Simulation summary

Crystal  Space group  System  Method  Remark  Result  measured
α-Si3N4  -  (0001) biaxial strain, ε = -2.4%  GFN1-xTB (tight binding)  -  computed band gap 5.16 eV  unstrained Si3N4 (P31c): optical gap 5.6 eV (powder, diffuse reflectance edge)
GeSi9  I-4m2  -1.6% uniaxial strain along [100]  SevenNet-l3i5 (machine-learned potential)  -  energy relative to the unstrained cell 2.079 meV/atom; uniaxial stress, positive in tension -1.997 GPa  -
NiCoFe2  P-6m2  -  PET-OMat-S (machine-learned potential)  -  elastic constant C44 79.69 GPa; Poisson's ratio (Hill average) 0.290; longitudinal speed of sound in a polycrystal 6.167 km/s; transverse speed of sound in a polycrystal 3.353 km/s; elastic Debye temperature 513.5 K  -
Pb2Cs2Cl3Br3  P-4m2  -  GGA-PBEsol  -  density 4.472 g/cm³; mean distance to the nearest neighbour 3.089 Å; lattice constant a 5.754 Å; lattice constant c 11.51 Å  -
Bi2Sb4Se6Te3  -  2D sheet, both in-plane lattice constants changed by -2.4%  HSE06@PBE  -  computed smallest direct gap 1.629 eV  -
Ga5N2As3  Imm2  at 3 gigapascals  r²SCAN  -  longest distance from N to its first shell of neighbours 2.104 Å; change in volume -2.980 %  -
LuPO4  P6_422  -  HSE06@PBE  -  computed smallest direct gap 7.193 eV  LuPO4 (I41/amd): optical gap 8.6 eV (host exciton creation energy)
ZnHgS2  R3m  (0001) biaxial strain, ε = +3%  Stillinger-Weber (force field)  without LO-TO splitting  top optical phonon 437 cm⁻¹  -
Ga2InN3  I-4m2  (001) biaxial strain, ε = -2%  GGA-PBEsol  -  lowest optical phonon at the zone centre (negative if imaginary) 116.5 cm⁻¹  -
mullite-type Al4Bi2O9  -  (001) biaxial strain, ε = -1.5%  GGA-PBEsol  -  computed smallest direct gap 2.594 eV  -
Al3PdNiNd  P6_3/mmc  (0001) biaxial strain, ε = -1%  GGA-PBEsol  doubtful  density of states within about 0.4 eV of the Fermi level 1.695 states/eV per atom; spin polarisation near the Fermi level 66.03 %; energy relative to the unstrained cell 24.27 meV/atom  -
ScIn5N6  P31m  -  DFT-LDA  -  computed smallest direct gap 0.763 eV  -